Simulation summary

With r2SCAN, we obtain for Be5Hf in P6/mmm (remark: without LO-TO splitting) a maximum zone-center phonon frequency (no LO-TO splitting) of 732 cm-1.
With MACE-MPA-0 (machine-learned potential), we obtain for TiNi$_2$Si in Fm$\bar{3}$m a formation enthalpy of -0.61 eV per atom.
Calculations on Bi2Te2Se in P21/m with MS1 yield a V/N of 33.3 A^3/atom.
Calculations on K$_4$Na$_2$Li$_2$TeSe$_3$ in Fmm2 with PET-OMat-S (machine-learned potential) yield a polycrystalline transverse sound velocity of 2.019 km/s and a Debye temperature Θ$_D$ from the average sound velocity of 217.4 K.
Calculations on silver gallium diselenide in P$\bar{4}$m2 with LAK yield an energy per atom referenced to the I$\bar{4}$2d structure of 35.91 meV atom⁻¹.
Calculations on TaTiSi$_4$ in Amm2 (at the lattice parameters of ZrTiSi$_4$) with r2SCAN yield a nearest-neighbor distance averaged over all atoms of 2.544 angstrom and a mean bond length between the Ta site and its 10 nearest neighbours of 2.761 angstrom.
Calculations on Ca$_3$Sn$_2$PbTe$_6$ in C2/m with HSE06 yield a calculated band gap of 0.76 eV.
Calculations on AgInRuH$_6$ in P312 with HSE06 yield a calculated minimum direct band gap of 2.778 eV and a hole conductivity effective mass (directional harmonic mean) of 0.587 m_0.
Calculations on dititanium trisulfide in Immm with PBEsol yield a V/N of 16.6 A^3/atom.
Calculations on KScTeSe in P1 with HSE06 (remark: doubtful) yield an average electron effective mass of 0.62 m_0.
With HSE06, we obtain for Sr$_2$Ca$_2$SbBiO in I4mm a calculated minimum direct band gap of 1.532 eV.
With PBEsol, we obtain for YPbO$_2$Cl in I4mm a static relative permittivity of 25.5.
With sX-LDA, we obtain for La3AlO in Pm-3m (+2.25% shear strain between [110] and [001]) an electronic density of states near the Fermi level (within about 0.2 eV) of 0.378 states/eV per atom, a strain energy per atom of 1.514 meV atom⁻¹ and a shear stress of 0.877 GPa.
Calculations on FeSnF$_6$ in R$\bar{3}$ with r2SCAN yield an electronic density of states near the Fermi level (within about 0.2 eV) of 0.634 states/eV per atom, an electron spin polarization in an energy window around E$_F$ of -98.18 % and a maximum local spin moment of 3.627 μB.
Calculations on Rb4OCl2 in I4/mmm with N12 yield an average electron effective mass of 0.45 m_0.
Calculations on KInSiGeO$_6$ in C2 with r2SCAN+D3(BJ) (remark: doubtful: it includes the strain energy of another functional's geometry) yield a formation enthalpy of -2.30 eV per atom.
Calculations on NiAs-type magnesium monosulfide with HSE06 yield a calculated minimum direct band gap of 4.696 eV.
Calculations on InCuAsO$_4$ in I$\bar{4}$ with r2SCAN (remark: doubtful: two programs disagree under PBEsol) yield a length of lattice vector c of 5.865 angstrom.
With LDA, we obtain for Nb$_2$PdNiZn$_2$In$_2$ in P$\bar{4}$m2 a V/N of 15.6 A^3/atom.
Calculations on VRhZn in P4/nmm (-1% (001) biaxial strain) with HSE06 yield a lowest Γ-point phonon frequency excluding acoustic modes (imaginary reported as negative) of 89.10 cm-1.
Calculations on NaLiBe$_2$As$_2$ in P$\bar{3}$m1 with PET-OMat-S (machine-learned potential) (remark: without LO-TO splitting) yield a maximum zone-center phonon frequency (no LO-TO splitting) of 584 cm-1.
With DD-RSH-CAM, we obtain for CsKSe in F$\bar{4}$3m a calculated minimum direct band gap of 4.149 eV.
With HSE06, we obtain for CdSnF$_6$ in P312 (at the lattice parameters of MgSnF$_6$) a calculated band gap of 6.15 eV.
With r2SCAN, we obtain for KVCl$_6$ in F$\bar{4}$3m a formation enthalpy of -1.46 eV per atom.
Calculations on NbIO$_4$F$_2$ in P1 with RS-DDH yield a calculated band gap of 5.12 eV.
With PBEsol, we obtain for La$_6$Sb$_2$BiAs$_3$ in C2 an electronic density of states near the Fermi level (within about 0.4 eV) of 0.220 states/eV per atom, a highest Γ-point phonon frequency of the simulation cell of 156.6 cm-1 and a formation energy referenced to the Immm phases of La$_3$SbAs$_2$ and La$_3$SbBi$_2$ of 9.468 meV atom⁻¹.
Calculations on SrCaPtAg in C2 with optPBE-vdW yield an electronic density of states near the Fermi level (within about 0.4 eV) of 0.429 states/eV per atom.
Calculations on Cs$_2$CrF$_5$ in P4/mmm with HSE06 yield a density ρ of 3.871 g/cm³, a nearest-neighbor distance averaged over all atoms of 2.212 angstrom, a lattice parameter a of 6.695 angstrom, a length of lattice vector c of 3.950 angstrom and a mean bond length between the Cr site and its 4 nearest neighbours of 1.897 angstrom.
Calculations on SrLi$_2$SiTe$_4$ in I$\bar{4}$2m (+2.4% biaxial strain parallel to (001), zero out-of-plane strain) with PBEsol (remark: without LO-TO splitting) yield a maximum zone-center phonon frequency (no LO-TO splitting) of 342 cm-1.
As measured, unstrained BN (F-43m) has a volume of 5.91 Å³/atom (diffraction). Calculations on r-BN in R3m (+2% uniaxial strain along [11-20]) with LDA yield a V/N of 8.6 A^3/atom.
With PBEsol, we obtain for InGa$_5$As$_6$ in P31m (+3% [11$\bar{2}$0] uniaxial strain) a V/N of 23.9 A^3/atom.
Calculations on LaAuGa$_2$ in R$\bar{3}$m (+1.5% (0001) biaxial strain) with PET-MAD-S 1.6 (machine-learned potential) yield a lowest Γ-point phonon frequency excluding acoustic modes (imaginary reported as negative) of 72.25 cm-1.